Simulation summary

MoO₃ (Cmcm), under biaxial strain of +1.6% in the (100) plane, other dimensions fixed / r2SCAN+rVV10 / strain-induced change in total energy: 3.502 meV/atom / average in-plane stress (tensile positive): 3.266 GPa
stannite Cu2CdGeSe4 (I-42m), +2% biaxial strain in the (001) plane, other dimensions held / hybrid DFT (HSE06) / computed minimum direct band gap: 0.698 eV; vs expt.: unstrained Cu2CdGeSe4 (tetragonal stannite, I-42m): band gap = 1.2 eV (single crystal, 300 K, optical absorption)
Y3ScO6 (R-3), +3% uniaxial strain along [0001] / DFT-PBEsol / strain-induced change in total energy: 4.887 meV/atom / uniaxial tensile stress (negative in compression): 3.955 GPa
C₂H₆N₁₀O₂ (P1̄) / HSE06+D3 / lattice parameter a: 4.712 Å / unit cell dimension b: 6.025 Å / lattice parameter c: 6.803 Å / ρ: 1.856 g/cc / avg. NN distance rNN: 1.208 Å / shortest O–neighbor distance in the first coordination shell: 1.303 Å; vs expt.: a = 4.75, b = 5.893, c = 6.704 Å (single crystal, 153.15 K, single-crystal X-ray diffraction, on the paper's own axes)